Simulation summary

Calculations on niningerite (MgS) with revTPSS yield a formation energy of -1.56 eV/atom. Experimentally, it has a formation enthalpy of -346 kJ/mol, or -1.793 eV/atom (298.15 K).
With AM05, we obtain for orthorhombic In<sub>2</sub>Te<sub>3</sub> (space group Imm2) a lattice constant a of 4.395 Å, a lattice constant b of 13.203 Å and a lattice constant c of 6.274 Å.
Calculations on CsCl-type TmCd (space group Pm-3m) with SCAN yield a volume of 24.2 Å³/atom. Experiment gives it a volume of 24.21 Å³/atom (diffraction).
Calculations on B2 ScCu (space group Pm-3m) with DFT-r2SCAN yield a cohesive energy of 4.22 eV per atom.
Calculations on NaCl-type NaBr with PBE+D3 yield a highest phonon at Γ with LO-TO splitting of 211 cm⁻¹ and a LO phonon at Γ of 211 cm⁻¹. As measured, it has a zone-centre LO phonon of 209 cm⁻¹ (infrared reflectivity oscillator fit).
Calculations on Mo with optB88-vdW yield a magnetic moment of 0.00 μB/atom.
Calculations on orthorhombic KY(TeO<sub>3</sub>)<sub>2</sub> (space group Pnma) with B3LYP yield a calculated least direct gap of 5.00 eV.
Calculations on γ'-MoC (space group P6<sub>3</sub>/mmc) with r²SCAN0 yield a lattice constant a of 3.002 Å and a lattice constant c of 10.463 Å. Experiment gives it a = 2.932, c = 10.97 Å (γ′, hexagonal, x-ray diffraction).
Calculations on B1 AgBr with r²SCAN+rVV10 yield a highest phonon at Γ with LO-TO splitting of 133 cm⁻¹ and a LO phonon at Γ of 133 cm⁻¹. Experimentally, it has a zone-centre LO phonon of 138 cm⁻¹ (NaCl type).
With optB86b-vdW, we obtain for tetragonal HgF (space group I4/mmm) a formation energy of -1.25 eV/atom. Experiment gives it a formation enthalpy of -492 kJ/mol for Hg2F2 (tetragonal, 298 K).
With DFT-r2SCAN, we obtain for Ta4AlC3 (space group P63/mmc) a bulk modulus of 251 GPa. In experiments on it, the bulk modulus is 260 GPa.
Calculations on spinel MnFe<sub>2</sub>O<sub>4</sub> with DFT-HSE06 yield an elastic constant C33 of 234 GPa, an elastic constant C44 of 89.3 GPa and an elastic constant C66 of 89.3 GPa.
Calculations on GdRh (space group Pm-3m) with DFT-PBE yield a magnetic moment of 3.50 μB/atom. When GdRh (phase not stated) is measured, the saturation moment per atom is 3.3 μB (4.2 K).
Calculations on Zr2Ga (space group I4/mcm) with MS2 yield a lattice constant a of 6.676 Å and a lattice constant c of 5.404 Å. Experiment gives it a = 6.708, c = 5.437 Å (diffraction).
Calculations on pyrite CoS<sub>2</sub> with revTPSS yield a magnetic moment of 0.33 μB/atom. As measured, it has a saturation moment per atom of 0.28 μB (bulk, printed per Co atom).
Calculations on wurtzite ZnO (space group P63mc) with DFT-r2SCAN (remark: the highest of several in any direction) yield a LO phonon at Γ of 567 cm⁻¹. When it is measured, the zone-centre LO phonon is 590 cm⁻¹ (wurtzite).